Computed values

DFT-PBEsol run on intermetallic NiCu3 in Pm-3m, in the NiPt3 lattice finished: maximum local spin moment = 0.000 μB
LDA+U run on gadolinium orthovanadate in I4_1/amd finished: maximum local spin moment = 6.859 μB
r2SCAN+D3(BJ)-ATM run on Al3VO4Cl4 in Fmm2 finished: maximum local spin moment = 1.608 μB
DFT-HSE06 run on sodium magnesium copper fluoride NaMgCuF6 in P312 finished: maximum local spin moment = 1.304 μB
BLYP+U+SOC run on strontium magnesium cobalt oxide Sr3Mg2CoO6 in C2 finished: maximum local spin moment = 2.590 μB, maximum on-site orbital magnetic moment (absolute value) = 0.141 μB
r2SCAN+rVV10 run on copper difluoride in Cmce finished: maximum local spin moment = 0.790 μB; vs observed: CuF2 (monoclinic distorted rutile, P21/c): ordered moment = 0.75 μB (for Cu, neutron powder diffraction)
HSE12s run on rutile vanadium(IV) oxide in P4_2/mnm finished: maximum local spin moment = 0.887 μB
TASK run on NiWO4 in P2/c, +2% biaxial strain in the (001) plane (remark: not the ground state) finished: maximum local spin moment = 1.727 μB; vs observed: unstrained NiWO4 (P2/c): ordered moment = 2.25 μB (single crystal, for Ni, single-crystal neutron diffraction)
DFT-PBEsol run on KCoO2 in P4/nmm, -2% biaxial strain in the (001) plane (remark: not the ground state) finished: maximum local spin moment = 2.643 μB, strain energy = 6.391 meV atom⁻¹, half-trace of the in-plane stress tensor (compression negative) = -3.586 GPa
optB88-vdW run on Ba2LaRuO6 in R-3, -2% uniaxial strain along [11-20] (remark: not the ground state) finished: maximum local spin moment = 1.958 μB; vs observed: unstrained Ba2LaRuO6 (P-1): ordered moment = 1.96 μB (powder, for Ru, neutron diffraction)
MS-PBEl run on NiSnF6 in R-3, at 5 GPa finished: maximum local spin moment = 1.772 μB
DFT-r2SCAN run on La2Mn2O3Te2 in Immm finished: maximum local spin moment = 4.109 μB